With TASK, we obtain for zinc-blende AlP (F-43m) a calculated band gap of 2.52 eV. Experimentally, AlP (F-43m) has a band gap of 2.45 eV (zincblende, 298 K, indirect).

With MACE-MPA-0 (machine-learned potential), we obtain for PdPtSi2 (Pmn2_1) (remark: without LO-TO splitting) a highest zone-center phonon frequency of 349 cm⁻¹.

Calculations on Ti2GeSi3 (P2/c) (ε_biax = +1% in the (001) plane) with DFT-PBEsol yield a density of states within about 0.4 eV of the Fermi level of 0.361 states/eV per atom, an energy relative to the unstrained cell of 2.337 meV/atom and a mean in-plane stress, positive in tension of 3.040 GPa.

With DFT (LDA), we obtain for Mo2S2SeTe (P3m1) (ε_biax = +0.5% in the (0001) plane) an energy relative to the unstrained cell of 0.701 meV/atom and a mean in-plane stress, positive in tension of 1.180 GPa.

Calculations on ZrTiH2 (Pmmm) with DFT-PBEsol yield a lattice constant a of 3.023 Å, a lattice constant b of 3.099 Å, a lattice constant c of 4.765 Å, a density of 5.250 g/cm³, a mean distance to the nearest neighbour of 1.904 Å and a shortest distance from Zr to its first shell of neighbours of 2.013 Å.

With DFT (LDA), we obtain for rock-salt NbN (with the lattice vectors of ZrN) a density of states within about 0.2 eV of the Fermi level of 0.515 states/eV per atom, a mean Fermi velocity of 7.915 10⁵ m/s, a shear modulus (Hill average) of 98.41 GPa, a Young's modulus (Hill average) of 254.0 GPa, an elastic constant C11 of 408.4 GPa and an elastic constant C12 of 98.70 GPa. Measurements on unstrained NbN (Fm-3m) find a shear modulus of 165 GPa (Voigt average of elastic constants measured by neutron scattering), a Young's modulus of 400 GPa (sound velocity), a C11 of 608 GPa (295 K, neutron scattering) and a C12 of 134 GPa (295 K, neutron scattering).

With DFT (LDA), we obtain for Zn3S2Se (P3m1) (ε_biax = -2.4% in the (11-20) plane) a mean electron effective mass of 0.13 electron masses.

With SevenNet-0 (machine-learned potential), we obtain for CdYPd (P-62m) a volume of 22.1 Å³ per atom.

With DFT (r2SCAN), we obtain for Sn2SiGeS8 (Pmmm) a calculated band gap of 0.00 eV.

Calculations on SnSSe (C2/m) with PET-OMat-S (machine-learned potential) (remark: doubtful: it includes the strain energy of another functional's geometry) yield a formation energy of -0.34 eV per atom.

With PBE+D3(BJ), we obtain for C (Fd-3m) (ε_biax = -2% in the (001) plane) a volume of 5.4 Å³ per atom. Measurements on unstrained C (Fd-3m) find a volume of 5.67 Å³/atom (323 K, diffraction).

Calculations on Se (Pmma) (ε_biax = +1.5% in the (010) plane) with DFT-PBEsol yield a longest distance from Se to its first shell of neighbours of 3.102 Å and a strain normal to the (010) plane of -0.458 %.

Calculations on Ba2ZrPbO6 (P4/mmm) with DFT-PBEsol yield a bulk modulus of 142 GPa.

Calculations on Ir with DFT-PBEsol yield a density of states within about 0.2 eV of the Fermi level of 0.890 states/eV per atom, a mean Fermi velocity of 8.085 10⁵ m/s, a shear modulus (Hill average) of 244.0 GPa, a Young's modulus (Hill average) of 605.0 GPa, an elastic constant C11 of 644.3 GPa and an elastic constant C12 of 258.9 GPa. Experimentally, Ir (Fm-3m) has a shear modulus of 208.88 GPa (A1 (fcc)), a Young's modulus of 517 GPa (fcc, 293 K, static), a C11 of 580 GPa (single crystal, 300 K) and a C12 of 242 GPa (single crystal, 300 K).

Calculations on Ti2V2WMo (C2/m) with DFT-PBE (remark: without LO-TO splitting) yield a highest zone-center phonon frequency of 369 cm⁻¹.

With PET-OMat-S (machine-learned potential), we obtain for PtCoNiPdSi8 (R3m) a volume of 14.6 Å³ per atom.

With DFT-PBEsol, we obtain for hexagonal LiZnSb (P63mc) a formation energy of -0.37 eV per atom.

With DFT-PBEsol, we obtain for L10 NiFe (P4/mmm) (+1.6% uniaxial strain along [001], other dimensions held) a density of states within about 0.2 eV of the Fermi level of 0.645 states/eV per atom, a mean Fermi velocity of 4.562 10⁵ m/s, a spin polarisation near the Fermi level of -33.32 %, a largest spin moment on one atom of 2.553 μB and a uniaxial stress, positive in tension of 5.213 GPa. In experiments on unstrained NiFe (alloy, Fm-3m), the ordered moment is 2.6 μB (for Fe, neutron diffuse scattering).

Calculations on CdMnO2 (R-3m) (ε_biax = +2.25% in the (0001) plane) with DFT-PBE (remark: not the ground state) yield a largest spin moment on one atom of 4.418 μB, an energy relative to the unstrained cell of 7.705 meV/atom, a mean in-plane stress, positive in tension of 4.481 GPa and a mean Fermi velocity of 2.421 10⁵ m/s.

Calculations on TaVMoSi6 (P2) with AM05 yield a density of states within about 0.2 eV of the Fermi level of 0.406 states/eV per atom.

Calculations on AlNi (R-3m) ((0001)-plane biaxial strain: +4.5%, cell clamped out of plane) with DFT-PBEsol yield a lowest optical phonon at the zone centre (negative if imaginary) of 185.8 cm⁻¹.

Calculations on ScAlN2 (R-3m) with PW91 yield a mean electron effective mass of 0.38 electron masses.

With DFT-PBEsol, we obtain for HfWCSi (R3m) (+1% uniaxial strain along [1-100]) a volume of 14.0 Å³ per atom.

Calculations on ZrTiN2 (R-3m) ((0001)-plane biaxial strain: +1.6%, cell clamped out of plane) with DFT-PBE yield a density of states within about 0.2 eV of the Fermi level of 0.402 states/eV per atom.

Calculations on alpha-cristobalite SiO2 (ε_biax = +1.5% in the (001) plane) with non-SCC DFTB (tight binding) yield an energy relative to the unstrained cell of 1.331 meV/atom and a mean in-plane stress, positive in tension of 1.029 GPa.

Calculations on AlB2-type WB2 with PET-OMAD-S (machine-learned potential) (remark: without LO-TO splitting) yield a highest zone-center phonon frequency of 854 cm⁻¹.

With SevenNet-l3i5+D3(BJ) (machine-learned potential), we obtain for InGaMgO4 (R3m) a formation energy of -2.08 eV per atom.

With DFT-PBEsol, we obtain for β-tin Si a volume of 15.0 Å³ per atom. As measured, Si (Fd-3m) has a volume of 20.02 Å³/atom (298 K, diffraction).

Calculations on CaCoCrO4 (Pnma) with PBE+U yield a lattice constant a of 9.032 Å, a lattice constant b of 2.978 Å and a lattice constant c of 10.56 Å.

With DFT-PBEsol, we obtain for In2PAs (P-4m2) an energy relative to the P3m1 structure of -6.28 meV/atom.

With DFT-PBE, we obtain for Zr3Ti4N7 (Immm) a formation energy of -1.70 eV per atom.

Calculations on ZrRuN2 (R-3m) with WC yield a volume of 10.4 Å³ per atom.